Within MACE-MPA-0 (machine-learned potential), tetragonal ScAu<sub>2</sub> (I4/mmm, No. 139) is found to have a formation energy from the elements of -0.82 eV per atom. In the lab, it shows a formation enthalpy of -250.2 kJ/mol (high-temperature direct synthesis calorimetry).
orthorhombic ordered Si<sub>0.5</sub>Ge<sub>0.5</sub> (Imm2, No. 44) was studied in optB88-vdW, where its volume equals 22.1 Å3/atom.
Within rev-vdW-DF2, tetragonal ordered FeSe<sub>0.5</sub>Te<sub>0.5</sub> (P4mm, No. 99) ((001) in-plane biaxial strain of -3.6%) is found to have a cell parameter a of 3.436 Å, a unit-cell edge length c of 6.342 Å, a ρ of 7.059 g/cc, a mean nearest-neighbor separation of 2.428 Å, a shortest center-to-vertex distance in the Fe coordination polyhedron of 2.382 Å and a distance from iron to the furthest atom in its first coordination sphere of 2.567 Å.
tetragonal S<sub>2</sub>MoO<sub>9</sub> (P4/mmm, No. 123) was studied in PBEsol+U, where its mean density of states in a window of roughly ±0.4 eV centred on E<sub>F</sub> equals 0.341 states/eV per atom.